Computed values

- Fe3Co5 (Pmm2): EAM (force field) lowest optical phonon frequency at Γ (imaginary shown as negative) 53.63 cm⁻¹
- ilmenite-type magnesium metagermanate, pressurized to 2.5 GPa: TASK hole effective mass (harmonic mean over directions) 2.175 m_0
- SrZrO3 (SZO) (P4mm), pressurized to 9 GPa: GW (G₀W₀@PBE) theoretical minimum direct band gap 5.341 eV
- NbAl (C2/m): MACE-MPA-0 (machine-learned potential) V/N 17.0 Å³/atom
- In5Ga3 (Pmmm), +2.25% shear strain between [001] and [010]: PBEsol (remark: doubtful) N(E) within ~0.2 eV of E_F 0.418 states/eV per atom, energy difference ΔE with respect to the unstrained lattice -0.135 meV/atom
- AlN (Fm-3m): r2SCAN V/N 8.2 Å³/atom [experimental value: AlN (P63mc): volume = 10.43 Å³/atom (diffraction)]
- P2O3 (diphosphorus trioxide), 2D form: PBEsol mean NN distance 1.632 Å, separation of the outermost nuclei along the surface normal 1.992 Å, unit-cell edge length a 4.393 Å, b-axis lattice constant 7.553 Å, average distance from the P site to its 3 nearest neighbors 1.651 Å
- LaFe3Si2 (P6/mmm), ε_biax = -1.2% in the (0001) plane: PBE V/N 14.8 Å³/atom
- SrZrO2Se (P4/mmm): PBEsol c33 165.1 GPa, c44 31.36 GPa, Poisson's ratio (Voigt–Reuss–Hill average) 0.262, aggregate compressional wave velocity V_P 6.078 km/s, transverse wave speed c_T in a polycrystalline solid 3.454 km/s, elastic Debye temperature θ_D 431.8 K
- InGaO3 (R-3), +2% biaxial strain in the (0001) plane: PBE+D3(BJ) (remark: without LO-TO splitting) ω_max(Γ) 602 cm⁻¹
- W2Mo (P-3m1): LDA (VWN) N(E) within ~0.2 eV of E_F 0.524 states/eV per atom, average v_F 7.536 10⁵ m/s
- ScB5N6 (P-6m2): PBE+D3(BJ) density 2.489 g/cm^3, mean NN distance 1.587 Å, unit-cell edge length a 2.748 Å, lattice parameter c 18.68 Å, average distance from the Sc site to its 3 nearest neighbors 1.586 Å
- KY2AgO4 (C2/m), ε_biax = -2.4% in the (010) plane: PBEsol energy difference ΔE with respect to the unstrained lattice 10.72 meV/atom, half-trace of the in-plane stress tensor (compression negative) -4.749 GPa
- MnCoNiGe (F-43m), same cell size and shape as MnRhNiGe: PBE N(E) within ~0.2 eV of E_F 0.822 states/eV per atom, average v_F 2.961 10⁵ m/s, near-E_F spin polarization -41.10 %, largest single-site spin moment (m_max) 3.498 μ_B
- ordered Ga0.5Al0.5N (Cm), Cm site ordering, fraction of unlike pairs = 44%: r2SCAN (remark: doubtful: it includes the strain energy of another functional's geometry) total energy with respect to the Cm configuration with 56% unlike-atom pairs 2.837 meV/atom
- GaIn2Sb3 (Cc): PBEsol average distance from the In site to its 4 nearest neighbors 2.819 Å
- Ba2ZrTiO6 (P4mm), same cell size and shape as Pb2ZrTiO6: LDA theoretical band gap E_g 1.92 eV [experimental value: unstrained Ba2ZrTiO6 (alloy, Pm-3m): band gap = 3.3 eV (diffuse reflectance)]
- wurtzite silicon carbide, under biaxial strain of +2.4% in the (10-10) plane, other dimensions fixed: PET-MAD-S 1.6 (machine-learned potential) lowest optical phonon frequency at Γ (imaginary shown as negative) 262.0 cm⁻¹
- Fe2PtPd (P4/mmm): PBE unit-cell edge length a 2.719 Å, lattice parameter c 7.529 Å, density 12.33 g/cm^3, mean NN distance 2.690 Å
- ordered Sc0.5Al0.5N (P-4m2): AM05 V/N 12.3 Å³/atom
- ScNaF4 (R-3m): PET-MAD-S 1.6 (machine-learned potential) V/N 12.0 Å³/atom [experimental value: ScNaF4 (P31): volume = 12.50 Å³/atom (293 K, diffraction)]
- ordered Ge0.875Si0.125 (Pmm2), under biaxial strain of +3% in the (100) plane, other dimensions fixed: GFN1-xTB (tight binding) (remark: without LO-TO splitting) ω_max(Γ) 275 cm⁻¹
- ScFePd (Imma): PBE magnetization M 0.70 μB/atom
- δ2-molybdenum mononitride: PBE unit-cell edge length a 2.857 Å, lattice parameter c 5.673 Å, density 9.104 g/cm^3, mean NN distance 2.176 Å [experimental value: MoN (phase not stated): density = 9180 kg/m³]
- Ti2HfO5 (Cm), +1.2% biaxial strain in the (001) plane: PBEsol V/N 11.7 Å³/atom
- IrMn (P4/mmm), -3% uniaxial deformation along [110]: LAK (remark: doubtful) magnetization M 1.51 μB/atom
- Ca2LaRuO6 (R-3): HSE06@PBE theoretical band gap E_g 2.38 eV
- cubic perovskite potassium niobium oxide, -1.2% uniaxial deformation along [111]: PBEsol (remark: without LO-TO splitting) ω_max(Γ) 498 cm⁻¹ [experimental value: unstrained KNbO3 (cubic, Pm-3m): highest zone-centre phonon = 826 cm⁻¹ (710 K, LO3 mode, IR reflectance)]
- AgCuS (Cmcm), +1.5% biaxial strain in the (001) plane: PET-OMat-S (machine-learned potential) (remark: without LO-TO splitting) ω_max(Γ) 305 cm⁻¹
- Zr5SiN8 (R-3m): PET-OMAD-S (machine-learned potential) heat of formation -1.42 eV/atom
- PbCdF4 (P4/mmm): PBE CBM effective mass 0.50 m_0
- tetragonal YOCl (P4/nmm): r2SCAN+rVV10 theoretical band gap E_g 5.48 eV